Computed values

Calculations on Rb5AuO2Te (P4/mmm) with LAK (remark: doubtful: it includes the strain energy of another functional's geometry) yield a formation energy of -1.24 eV per atom.
Calculations on tetragonal Ag2CuTaTe4 (P-42m) with HSE06 hybrid DFT yield a calculated smallest direct gap of 2.302 eV and a hole mass (harmonic mean over directions) of 0.629 m_e.
Calculations on GaAl3Sb4 (Cm) with r2SCAN meta-GGA yield a volume of 29.4 Å³ per atom.
Calculations on orthorhombic RuCoAl (Cmcm) with HSE12 yield a calculated band gap of 0.00 eV.
With r2SCAN meta-GGA, we obtain for orthorhombic ScTiCo2 (Cmmm) (remark: doubtful) a lattice constant a of 4.304 Å, a lattice constant b of 4.306 Å, a lattice constant c of 6.211 Å, a density of 6.079 g/cm³, a mean distance to the nearest neighbour of 2.614 Å and a mean distance from Ti to its 8 nearest neighbours of 2.573 Å.
Calculations on ZnSbI (Cmcm) with r2SCAN+D3(BJ) yield a volume of 33.8 Å³ per atom.
Calculations on CaCl2-type germania (at 4.5 GPa) with r2SCAN meta-GGA yield a volume of 9.1 Å³ per atom. Experimentally, GeO2 (P42/mnm) at ambient pressure has a volume of 9.22 Å³/atom (diffraction).
With r2SCAN meta-GGA, we obtain for tetragonal Zr2PdH2 (I4/mmm) a volume of 12.9 Å³ per atom.
Calculations on orthorhombic In2Ga2As3Sb (Cmm2) with HSE06 hybrid DFT yield a hole mass (harmonic mean over directions) of 0.061 m_e.
With r2SCAN+D3(BJ), we obtain for orthorhombic YHSe2 (Pmn2_1) a mean electron effective mass of 0.96 electron masses.
With SCAN+rVV10, we obtain for AgCu2SbTe4 (I-42m) (on the lattice of AgCu2AsTe4) a calculated band gap of 0.00 eV.
With DFT (PBEsol), we obtain for hexagonal Cs3AgTe (P6_3/m) (-1.5% uniaxial strain along [0001]) an energy relative to the unstrained cell of 1.028 meV/atom and a uniaxial stress, positive in tension of -0.427 GPa.
With r2SCAN meta-GGA, we obtain for monoclinic ordered ZnS0.25Se0.75 (Cm) (-0.5% biaxial strain in the (001) plane) (remark: without LO-TO splitting) a highest zone-center phonon frequency of 303 cm⁻¹.
With DFT (PBEsol), we obtain for orthorhombic Ti2HfSn (Cmcm) a density of states within about 0.2 eV of the Fermi level of 0.748 states/eV per atom, a shear modulus (Hill average) of 62.64 GPa, a Young's modulus (Hill average) of 160.4 GPa, a Poisson's ratio (Hill average) of 0.281, a longitudinal speed of sound in a polycrystal of 4.831 km/s and a transverse speed of sound in a polycrystal of 2.668 km/s.
Calculations on trigonal Hf3VAl2C2 (P3m1) with WC (remark: doubtful: the average over energy may be far from the value at the Fermi level itself, and can even change the other way) yield a density of states within about 0.2 eV of the Fermi level of 0.463 states/eV per atom.
Calculations on cubic LiNbOsSn (F-43m) with HSE06 hybrid DFT yield a mean electron effective mass of 0.38 electron masses.